First-principles data

When the (021) surface plane of AlPSe3S (P1) (terminated by 2 Se over AlP, from the bulk band edges) is calculated with r2SCAN+rVV10, the valence band maximum below the vacuum level is 6.48 eV. We ran HSE06 on the (011) surface plane of Tl3B3S10 (P-1) (terminated by Tl over Tl and TlS2, from the bulk band edges) and found that its valence band maximum below the vacuum level is 5.43 eV. When the (011) surface of MgSn2F6 (P21/c) (ending in Sn over F, from the bulk band edges) is calculated with HSE06, the valence band maximum below the vacuum level is 7.52 eV. When the (001) surface plane of SnS2O6F2 (P2_1/c) (terminated by O over O, S, F, O, F and Sn, from the bulk band edges) is calculated with HSE06, the valence band maximum below the vacuum level is 9.50 eV. When the (023) surface plane of strontium gallium sulfide (Cccm) (terminated by half a plane of Ga2S2 over S, from the bulk band edges) is calculated with HSE06, the valence band maximum below the vacuum level is 6.72 eV. We ran HSE06 on the (110) surface plane of Sr2(O2)F2 (C2/m) (terminated by SrF over O, from the bulk band edges) and found that its valence band maximum below the vacuum level is 6.39 eV. When the (110) surface plane of BaGa2O3S (Imm2) (terminated by S over GaO, from the bulk band edges) is calculated with r2SCAN, the valence band maximum below the vacuum level is 6.95 eV. We ran HSE06 on the (100) surface plane of indium telluride chloride (P2_1/c) (terminated by TeCl over In, from the bulk band edges) and found that its valence band maximum below the vacuum level is 6.71 eV. When the (100) surface plane of SrSnGeO5 (C2/c) (terminated by O over O and SrSnGeO, from the bulk band edges) is calculated with r2SCAN, the valence band maximum below the vacuum level is 7.03 eV. When the (10-10) surface plane of SrSbAsO6 (P312) (terminated by 2 O over Sb, from the bulk band edges) is calculated with r2SCAN, the valence band maximum below the vacuum level is 8.29 eV. We ran HSE06 on the (111) surface of FeAl3 (P42/mnm) (ending in 2 Al over Fe, from the bulk band edges) and found that its valence band maximum below the vacuum level is 4.47 eV. When the (120) surface of Zn2SnGeN4 (Pmn21) (ending in ZnN over Sn, N and ZnN, from the bulk band edges) is calculated with HSE06, the valence band maximum below the vacuum level is 5.61 eV. We ran HSE06 on the (110) surface plane of rubidium tetraperoxotantalate (I-42m) (terminated by half a plane of Rb over O, from the bulk band edges) and found that its valence band maximum below the vacuum level is 4.99 eV. When the (150) surface of Pb5ZrTi4O15 (Cmm2) (ending in Pb5O5 over ZrTi4O10, from the bulk band edges) is calculated with HSE06, the valence band maximum below the vacuum level is 5.19 eV. When the (11-1) surface of Zn2Si2AsP3 (C2) (ending in ZnSiAsP over ZnP, from the bulk band edges) is calculated with r2SCAN, the valence band maximum below the vacuum level is 5.46 eV. We ran r2SCAN on the (100) surface plane of Sr6Y2Al4O15 (C2) (terminated by Sr over O, from the bulk band edges) and found that its valence band maximum below the vacuum level is 2.94 eV. We ran HSE06 on the (112) surface plane of Ag2HgSiTe4 (I-42m) (terminated by Te over Ag2HgSi, from the bulk band edges) and found that its valence band maximum below the vacuum level is 6.03 eV. We ran r2SCAN on the (110) surface plane of CsNbB2O6 (Pmn2_1) (terminated by B over 2 O, from the bulk band edges) and found that its valence band maximum below the vacuum level is 6.42 eV. We ran r2SCAN on the (100) surface of Ag2Cr2O7 (P-1) (ending in O over O and O, from the bulk band edges) and found that its valence band maximum below the vacuum level is 7.08 eV. We ran r2SCAN+rVV10 on the (20-1) surface plane of diantimony triselenide (C2/m) (terminated by SbSe over Se and Sb, from the bulk band edges) and found that its valence band maximum below the vacuum level is 4.74 eV. Measurements on Sb2Se3 (orthorhombic, Pbnm setting, Pnma) find an ionisation energy of 5.13 eV ((100) face, XPS valence band edge and secondary electron cut-off). We ran HSE06 on the (013) surface plane of BaSm2CoO5 (Immm) (terminated by O over O and Sm, from the bulk band edges) (remark: 4f levels left out) and found that its valence band maximum below the vacuum level is 4.50 eV. When the (100) surface plane of CsOH·3H2O (P2_1/c) (terminated by 2 H over 2 O, from the bulk band edges) is calculated with HSE06, the valence band maximum below the vacuum level is 7.35 eV. We ran HSE06 on the (11-20) surface plane of KNaTeO3·3H2O (P31c) (terminated by H (out of OH) over O2H (out of O3H), H and O, from the bulk band edges) and found that its valence band maximum below the vacuum level is 6.01 eV. We ran r2SCAN on the (11-20) surface plane of CuPt-ordered In0.5Ga0.5P (R3m) (terminated by InGaP2 over InGaP2, from the bulk band edges) and found that its valence band maximum below the vacuum level is 5.27 eV. We ran r2SCAN on the (201) surface plane of ZnGa2SeS3 (P1) (terminated by ZnGa2SeS3 over ZnGa2SeS3, from the bulk band edges) and found that its valence band maximum below the vacuum level is 6.60 eV. When the (110) surface plane of Ag2MgSiS4 (I-4) (terminated by half a plane of AgMg over S, from the bulk band edges) is calculated with r2SCAN, the valence band maximum below the vacuum level is 6.40 eV. We ran HSE06 on the (100) surface of CdSb2 (I4122) (ending in Sb over 2 Cd, from the bulk band edges) and found that its valence band maximum below the vacuum level is 5.23 eV. We ran r2SCAN+rVV10 on the (100) surface of LaSeCl (Pnma) (ending in Se over Cl, from the bulk band edges) and found that its valence band maximum below the vacuum level is 6.70 eV. When the (110) surface plane of o-phosphoric anhydride (terminated by O over O and P, from the bulk band edges) is calculated with HSE06, the valence band maximum below the vacuum level is 11.85 eV. When the (110) surface plane of hafnium(IV) sulfide (Fd-3m) (terminated by half a plane of HfS2 over HfS2, from the bulk band edges) is calculated with HSE06, the valence band maximum below the vacuum level is 6.88 eV. When the (10-1) surface of Na3HoCl6 (P21/c) (ending in Cl over Cl and Cl, from the bulk band edges) is calculated with r2SCAN+rVV10 (remark: 4f levels left out), the valence band maximum below the vacuum level is 8.22 eV. We ran HSE06 on the (111) surface of LiSCN (Pnma) (ending in S over Li (out of LiS) and C, from the bulk band edges) and found that its valence band maximum below the vacuum level is 6.55 eV.